* rock-salt gallium mononitride, neutral N self-interstitial, periodic cell with 32 atoms: DFT-HSE06 theoretical widest gap near the Fermi level 0.764 eV, theoretical gap between filled and empty levels 0.000 eV, net spin moment of the cell 1 μB, largest spin moment on one atom 0.216 μB; vs expt.: undoped GaN (wurtzite, P63mc): band gap 3.39 eV (298 K)
* GaAlN2, film with its surfaces parallel to the (11-20) planes, approximately 8 Å thick: RPBE theoretical smallest direct gap 2.228 eV
* rock-salt lead monotelluride: DFT (LDA) volume 32.1 Å³/atom; vs expt.: volume 33.36 Å³/atom (120 K, diffraction)
* PdAuSn8 (010) surface [C222], 5.8 Å thick layer: DFT-r2SCAN (remark: doubtful: it includes the strain energy of another functional's geometry) surface energy 0.33 J/m2
* In4SnPb3 [I-42m]: DFT-PBEsol density of states within about 0.4 eV of the Fermi level 0.548 states/eV per atom
* Ru2CoSn [Fm-3m]: WC net moment 0.66 μB/atom
* In2SeS [P3m1], sheet, 3 layers: PBE+D3(BJ) (remark: doubtful) ionization energy 5.79 eV
* Ti2W3CN4 [P3m1], neutral W-on-Ti antisite (site 1 of 2), relative to the pure elements, supercell of 40 atoms: MACE-MPA-0 (machine-learned potential) defect formation energy 2.27 eV